BaZnGa (Imm2) / GGA-PBEsol (remark: without LO-TO splitting) / ω$_{max}$(Γ): 154 cm^-1
Rb2TeO2F4 (I4/m), -0.8% uniaxial strain along [001] / r2SCAN meta-GGA (remark: without LO-TO splitting) / ω$_{max}$(Γ): 833 cm^-1
niobium monophosphide (NbP) (Pnma, No. 62), on the lattice of WP / HSE06 hybrid DFT (remark: without LO-TO splitting) / ω$_{max}$(Γ): 465 cm^-1; vs experimental value: unstrained NbP (non-centrosymmetric body-centred tetragonal (NbAs type), I41md): highest zone-centre phonon = 389.2 cm⁻¹ (single crystal, 300 K, polarized micro-Raman)
Te (P3121), +1.5% shear strain between [0001] and [1-100] / GGA-PBEsol (remark: doubtful: it relaxed to a cell whose proportions differ from the given one's by over 8%; without LO-TO splitting) / ω$_{max}$(Γ): 127 cm^-1; vs experimental value: unstrained Te (P3221): highest zone-centre phonon = 141 cm⁻¹ (Raman at room temperature)